Calculated properties

formula  symmetry  case  expt.  theory  remark  result
Bi2Sb2STe5  P2/m  +1.5% (001) biaxial strain, out-of-plane dimension fixed  -  DFT (LDA)  doubtful: the gap is so narrow that the bands may be crossed or inverted  calculated direct band gap 0.053 eV
LuMg2SbO6  R3  in the Mg2ScSbO6 lattice  -  DFT-PBEsol  -  calculated direct band gap 3.546 eV
Al2Co3Si  P-3m1  -  -  PBEsol+SOC  -  average DOS within approximately ±0.2 eV of the Fermi level 0.466 states/eV per atom; maximum spin magnetic moment on a single atom 0.450 μB; maximum absolute local orbital moment 0.016 μB
Pb3Ge5Se2Te6  Cm  ε_[100] = -1%, uniaxial  -  DFT-PBEsol  -  energy relative to the unstrained structure 0.361 meV atom⁻¹; uniaxial stress (tension positive) -0.423 GPa
Ag5Se2Cl  C2/m  +2.4% biaxial strain in the (001) plane  -  DFT-HSE06  -  longest Ag bond length in the first coordination shell 3.583 Å; ε⊥ (normal to the (001) plane) -3.132 %
Co2Y2LaB2C3  I4/mmm  -  -  DFT-PBEsol  -  volume 13 Å³ per atom
2H-WS2  P63/mmc  +2.4% shear strain between [11-20] and [1-100]  WS2 (layered van der Waals crystal, P63/mmc): band gap = 1.4 eV (300 K, ionic liquid-gated ambipolar transistor transfer curves)  r²SCAN+D3(BJ)  -  calculated energy band gap 1.1 eV
SiO2  P6_322  ε_[11-20] = -1.6%, uniaxial  unstrained SiO2 (cristobalite): refractive index = 1.487 (at 589 nm); unstrained SiO2 (α-quartz, P3121): exciton binding energy = 0.6 eV (single crystal, approximate, absorption edge minus first exciton peak)  HSE06+BSE  -  binding energy E_bind of the lowest momentum-direct exciton 1.385 eV; reflectance (589 nm) 4.400 %; index of refraction at 589 nm 1.531
LiZrNiIn  P-43m  -  -  DFT-r2SCAN  -  E_f -0.3 eV atom⁻¹
PbAuSeF  P4/nmm  in the AgPbSeF lattice  -  DFT-PBEsol  -  C13 60.13 GPa; C33 72.63 GPa; C44 25.99 GPa; Hill-averaged Poisson ratio 0.355; longitudinal wave velocity of the polycrystalline aggregate 3.073 km/s; isotropic aggregate VS 1.456 km/s
Co2VTa3  Fmm2  ε_[001] = +0.5%, uniaxial  -  DFT-r2SCAN  -  average DOS within approximately ±0.2 eV of the Fermi level 0.891 states/eV per atom; energy relative to the unstrained structure 0.199 meV atom⁻¹; uniaxial stress (tension positive) 0.879 GPa
InPd3NiSb  P3m1  -  -  AM05  doubtful: it includes the strain energy of another functional's geometry  E_f -0.3 eV atom⁻¹